In2O3 (space group Pbcn), +1.5% biaxial strain in the (001) plane
functional: r²SCAN
volume: 13 Å³ per atom
measured: unstrained In2O3 (R-3c): volume 12.61 Å³/atom (diffraction)

Zn₅CdS₄Se₂ (space group P3m1)
functional: r²SCAN
remark: without LO-TO splitting
highest zone-center phonon frequency: 335 cm⁻¹

CoMo (space group P4/mmm)
functional: HSE06
volume: 12 Å³ per atom

Co3RhFe2Ga2 (space group Fmmm)
functional: r²SCAN
volume: 12 Å³ per atom

BeLiN (space group P6₃/mmc)
functional: PBEsol
volume: 8 Å³ per atom
measured: BeLiN (P21/c): volume 8.58 Å³/atom (diffraction)

ordered Cs₀.₅K₀.₅AuF₄ (space group Imm2)
functional: HSE06
formation energy: -1.8 eV per atom

ScCsS₂ (space group P6₃/mmc), -4.5% uniaxial strain along [1-100]
functional: rVV10
energy relative to the unstrained cell: 12.36 meV/atom
uniaxial stress, positive in tension: -3.362 GPa

Pd₂LaBaP₂ (space group P3̄m1), at 6 GPa
functional: r²SCAN
lattice constant a: 4.178 Å
lattice constant c: 8.500 Å
density: 7.119 g/cm³
mean distance to the nearest neighbour: 2.672 Å
shortest distance from Ba to its first shell of neighbours: 3.284 Å
longest distance from Ba to its first shell of neighbours: 3.342 Å

MoVTa₂ (space group Fm3̄m)
functional: HSE06
bulk modulus: 226 GPa

ZnAuTa₂ (space group P4/mmm)
functional: rVV10
theoretical band gap: 0.0 eV

BN (space group Fmm2), at 1.5 GPa
functional: rev-vdW-DF2
remark: without LO-TO splitting
highest zone-center phonon frequency: 1349 cm⁻¹
measured: BN (hexagonal, AA' stacking, P63/mmc) at ambient pressure: highest zone-centre phonon 1366 cm⁻¹ (Raman spectroscopy)

Ag₂RbF₃ (space group Immm), on the lattice of RbNa2F3
functional: optB86b-vdW
density of states within about 0.2 eV of the Fermi level: 0.116 states/eV per atom

CV2 (space group P-3m1)
functional: PET-OMat-S (machine-learned potential)
volume: 11 Å³ per atom
measured: CV2 (Pbcn): volume 10.99 Å³/atom (diffraction)

OsAsSb (space group Pmn2₁)
functional: PET-OMat-S+D3(BJ) (machine-learned potential)
volume: 19 Å³ per atom

Ga₃Ru₂La (space group P6/mmm)
functional: PBEsol
density of states within about 0.2 eV of the Fermi level: 0.844 states/eV per atom
shear modulus (Hill average): 51.44 GPa
Young's modulus (Hill average): 136.7 GPa
elastic constant C11: 172.6 GPa
elastic constant C12: 84.29 GPa
elastic constant C13: 118.9 GPa

CrCoCu₂O₄ (space group C2/m), +1.2% biaxial strain in the (001) plane
functional: r²SCAN
remark: doubtful: the run may have ended in a false, metastable or unconverged electronic or spin state
volume: 11 Å³ per atom